First-principles data

Crystal, Symmetry, System, Functional, Remark, Result, expt.
PbZrO3, P2_1/c, -, HSE, -, ΔHf -2.52 eV atom⁻¹, -
InAl2Sb3, Imm2, -, r2SCAN+rVV10, -, cell volume per atom 30.8 A^3/atom, -
KBiTi2O6, Pma2, -, MS2, -, ΔHf -2.54 eV atom⁻¹, -
K2Cd2Te3, P41212, -, r2SCAN+rVV10, -, ΔHf -0.85 eV atom⁻¹, -
Sc3Ni2AuSnSb2, P3m1, "(11-20)-oriented surface, non-spin-polarized", r²SCAN, -, surface energy 1.42 J m-2, -
NbSI2, P1, -, HSE, -, theoretical energy band gap 1.38 eV, -
LiBa3Nb2O5(BO3)2F, Amm2, -, GGA-PBEsol, without LO-TO splitting, highest Γ-point phonon frequency 1361 cm^-1, -
Hg2W3MoSe8, P-3m1, -, r2SCAN+rVV10, -, cell volume per atom 21.8 A^3/atom, -
CaCu2SnGeTe4, Cm, -, r2SCAN+rVV10, -, net magnetization 0.00 Bohr magnetons per atom, -
Na4Pb2Sb2IBr, R3m, (10-11)-oriented surface, r2SCAN+rVV10, perhaps lowered by a distortion, surface energy 0.45 J m-2, -
KSbP2S6, P1, -, r²SCAN, -, crystal density 2.49 g/cc; energy relative to competing phases 47 meV/atom; atomisation energy per atom 3.32 eV atom⁻¹, -
AlIrSe3, R3m, -, r2SCAN+rVV10, -, bulk modulus B0 51 GPa, -
YMnCo4, P-6m2, (20-21) surface, r²SCAN, -, surface energy 2.09 J m-2, -
Tl2SiTe3, Pnma, -, vdW-DF-cx, -, net magnetization 0.00 Bohr magnetons per atom, -
ordered In0.2Al0.8N, Cmc2_1, -, HSE, -, cell volume per atom 11.3 A^3/atom, -
CdIn4Al2As4Se4, I-4m2, (110)-oriented surface, r2SCAN+rVV10, -, ionisation energy 5.02 eV, -
Zn2VN3, Cmc21, -, HSE, -, theoretical energy band gap 2.35 eV, "Zn2VN3 (alloy, P63mc): band gap = 2.15 eV (film, optical transmittance edge)"
AuSiAs, R-3, -, HSE06+D3, -, ΔHf 0.13 eV atom⁻¹, -
VRuIr6, Fm-3m, -, r²SCAN, -, ΔHf -0.28 eV atom⁻¹, -
PH4F, F-43m, -, r2SCAN+rVV10, -, net magnetization 0.00 Bohr magnetons per atom, -
Cu4Si5S8, I-4, -, HSE, -, net magnetization 0.00 Bohr magnetons per atom, -
GdLu3O6, Ibca, -, Boltzmann equation in r2SCAN, without scattering by spins, "ratio of κL in the most conductive direction to that in the least conductive at 300 K (Boltzmann transport, r²SCAN) 1.07; minimum over directions of the r2SCAN lattice thermal conductivity (LTC) at 300 K 11.4 W/(m·K); mean κ_lat at T = 300 K obtained by solving the phonon Boltzmann equation with r2SCAN force constants 11.71 W/(m·K)", -
Sn3IrF3, R3m, -, r2SCAN+rVV10, -, ΔHf -1.75 eV atom⁻¹, -
Zr2N, P-3m1, -, r²SCAN, the magnetic order is undecided, site magnetic moment (max.) 0.08 μ_B; magnetization 0.13 T; magnitude of the spin polarization at the Fermi level 41 %, -